DFT results

| Crystal | Symmetry | System | Theory | Remark | ΔEf [eV per atom] | lab value |
|---|---|---|---|---|---|---|
| BaCaFe2O6 | P4/mmm | spins ferromagnetic | GGA-PBEsol | - | -2.03 | - |
| tetragonal Ni₈CoMn₃ | P4/mmm, tetragonal | - | DFT-LDA | - | -0.01 | - |
| tetragonal Pb₂SnCGe₂ | I4̄m2, tetragonal | - | LAK | - | 0.68 | - |
| w-BN | P6₃mc, hexagonal | - | GGA-PBE | - | -1.18 | formation enthalpy = -263.2 kJ/mol (powder, 298.15 K, fluorine bomb calorimetry) |
| rhombohedral CuMo | R3̄m, rhombohedral | - | r2SCAN meta-GGA | doubtful: it includes the strain energy of another functional's geometry | 0.38 | - |
| orthorhombic Ga₂In₂P₃As | Pmm2, orthorhombic | - | GGA-PBEsol | - | -0.27 | - |
| hexagonal Ir₅La | P6/mmm, hexagonal | - | PET-OMat-S (machine-learned potential) | - | -0.28 | - |
| trigonal HfTaSi | P3₂12, trigonal | - | r2SCAN meta-GGA | - | -0.30 | - |